Simulation summary

Pt₃Au₆ZnHg₂ (space group Cmm2) by PET-OMat-S (machine-learned potential) (remark: without LO-TO splitting) → highest zone-center phonon frequency 154 cm-1
rock salt zinc oxide, -0.5% axial strain in the [111] direction by PBEsol (remark: without LO-TO splitting) → highest zone-center phonon frequency 238 cm-1; vs experimental value: unstrained ZnO (P63mc): highest zone-centre phonon 551.7 cm⁻¹ (single crystal, 10 K, inelastic neutron scattering)
Al₈PAs₅Sb₂ (space group R3m) by PBEsol (remark: without LO-TO splitting) → highest zone-center phonon frequency 429 cm-1
BaAu₂Ga₂ (space group I4/mmm), +2.25% [001] uniaxial strain, lateral dimensions fixed by PET-OMat-S (machine-learned potential) (remark: without LO-TO splitting) → highest zone-center phonon frequency 143 cm-1
GaAl5As6 (space group P3m1) by PBEsol (remark: without LO-TO splitting) → highest zone-center phonon frequency 383 cm-1
SnSc₂Te₄ (space group R3̄m) by r²SCAN+rVV10 (remark: without LO-TO splitting) → highest zone-center phonon frequency 242 cm-1
MgZn₄Se₅ (space group I4̄) by SevenNet-l3i5 (machine-learned potential) (remark: without LO-TO splitting) → highest zone-center phonon frequency 271 cm-1
TiSnS2Te2 (space group C2) by r2SCAN (remark: without LO-TO splitting) → highest zone-center phonon frequency 438 cm-1
Ca2SrCl6 (space group P-62m) by HSE06 (remark: without LO-TO splitting) → highest zone-center phonon frequency 241 cm-1
Mo₃Ru₄Al (space group Cmmm) by SevenNet-0 (machine-learned potential) (remark: without LO-TO splitting) → highest zone-center phonon frequency 296 cm-1
Mg4HgS5 (space group R3m) by PET-MAD-S 1.6 (machine-learned potential) (remark: without LO-TO splitting) → highest zone-center phonon frequency 406 cm-1
CsPSSe₂ (space group Immm), +1.6% [100] uniaxial strain, lateral dimensions fixed by PET-OMAD-S (machine-learned potential) (remark: without LO-TO splitting) → highest zone-center phonon frequency 505 cm-1
InAl₃PAs₃ (space group Pmm2), pressure: 2 GPa by PBEsol (remark: without LO-TO splitting) → highest zone-center phonon frequency 420 cm-1
CdZn₃Se₄ (space group R3m), +2.4% (112̄0) biaxial strain, out-of-plane dimension fixed by Stillinger-Weber (force field) (remark: without LO-TO splitting) → highest zone-center phonon frequency 315 cm-1
Li2GeSeTe (space group P21/m) by PBEsol (remark: without LO-TO splitting) → highest zone-center phonon frequency 405 cm-1
CsK₂P (space group Fm3̄m) by PET-MAD-S 1.6 (machine-learned potential) (remark: without LO-TO splitting) → highest zone-center phonon frequency 130 cm-1
RbCsCd₂As₂ (space group P3̄m1), lattice fixed to that of RbCsZn₂As₂ by HSE06 (remark: without LO-TO splitting) → highest zone-center phonon frequency 268 cm-1
Pb₃CdSSe₃ (space group Imm2), +1% (001) biaxial strain, out-of-plane dimension fixed by rVV10 (remark: without LO-TO splitting) → highest zone-center phonon frequency 203 cm-1
In₂Bi₂Se₅ (space group P3̄m1) by SevenNet-0+D3(BJ) (machine-learned potential) (remark: without LO-TO splitting) → highest zone-center phonon frequency 161 cm-1
ScInAuAl (space group Pmmm), lattice fixed to that of ScInGaAl by PET-MAD-S 1.6 (machine-learned potential) (remark: without LO-TO splitting) → highest zone-center phonon frequency 285 cm-1
In4Al2PSb5 (space group P3m1), +3% biaxial strain in the (0001) plane by PET-OMat-S (machine-learned potential) (remark: without LO-TO splitting) → highest zone-center phonon frequency 303 cm-1
LiAg₄F₅ (space group I4/m) by PBEsol (remark: without LO-TO splitting) → highest zone-center phonon frequency 365 cm-1
Na2HgSiS4 (space group I-42m), -1.5% uniaxial strain along [110] by HSE06 (remark: without LO-TO splitting) → highest zone-center phonon frequency 540 cm-1
LuIn₃GaN₅ (space group R3m) by PET-OMAD-S (machine-learned potential) (remark: without LO-TO splitting) → highest zone-center phonon frequency 634 cm-1
In3AuSb4 (space group I-42m) by vdW-DF (remark: without LO-TO splitting) → highest zone-center phonon frequency 151 cm-1
Cs₅AuO₂S (space group P4/mmm) by LDA (remark: without LO-TO splitting) → highest zone-center phonon frequency 615 cm-1
Fe6InSi (space group P4/mmm) by PET-OMat-S (machine-learned potential) (remark: without LO-TO splitting) → highest zone-center phonon frequency 324 cm-1
Ba₂MgF₆ (space group I4/mmm), +1.5% (001) biaxial strain by PBEsol (remark: without LO-TO splitting) → highest zone-center phonon frequency 552 cm-1
Hg₃Se₂Te (space group Pmm2) by Stillinger-Weber (force field) (remark: without LO-TO splitting) → highest zone-center phonon frequency 212 cm-1
KNa₂AuO₂ (space group Pnnm) by N12 (remark: without LO-TO splitting) → highest zone-center phonon frequency 585 cm-1
HfZrNb2Ge2 (space group I4mm) by r2SCAN (remark: without LO-TO splitting) → highest zone-center phonon frequency 290 cm-1
BaCu₂TiO₃Se (space group P1) by r²SCAN+D3(BJ)-ATM (remark: without LO-TO splitting) → highest zone-center phonon frequency 711 cm-1